Computed values

At the an estimate of Ce³⁺'s light (PBEsol ΔSCF and a learned potential's force constants) level, monoclinic NaGdI4 (P2/m) shows an estimated Stokes shift of Ce³⁺ of 0.21 eV and an estimated width of each of Ce³⁺'s two emission bands at 300 K of 177 meV.

At the an estimate of Ce³⁺'s light (r2SCAN+U ΔSCF and a learned potential's force constants) level, monoclinic C2AS (Cc) (remark: in a strongly distorted host) shows an estimated Stokes shift of Ce³⁺ of 0.33 eV and an estimated width of each of Ce³⁺'s two emission bands at 300 K of 240 meV.

According to an estimate of Ce³⁺'s light (r2SCAN+U ΔSCF and a learned potential's force constants), cubic Cs4Na2Gd2H3F9 (Pm-3m) has an estimated Stokes shift of Ce³⁺ of 0.22 eV and an estimated width of each of Ce³⁺'s two emission bands at 300 K of 303 meV.

According to an estimate of Ce³⁺'s light (r2SCAN+U ΔSCF and a learned potential's force constants), rhombohedral K2Ba5Mg3H18 (R-3m) has an estimated Stokes shift of Ce³⁺ of 0.20 eV and an estimated width of each of Ce³⁺'s two emission bands at 300 K of 243 meV.

At the an estimate of Ce³⁺'s light (r2SCAN+U ΔSCF and a learned potential's force constants) level, orthorhombic CaLaAlO4 (Pnma) shows an estimated Stokes shift of Ce³⁺ of 0.46 eV and an estimated width of each of Ce³⁺'s two emission bands at 300 K of 292 meV.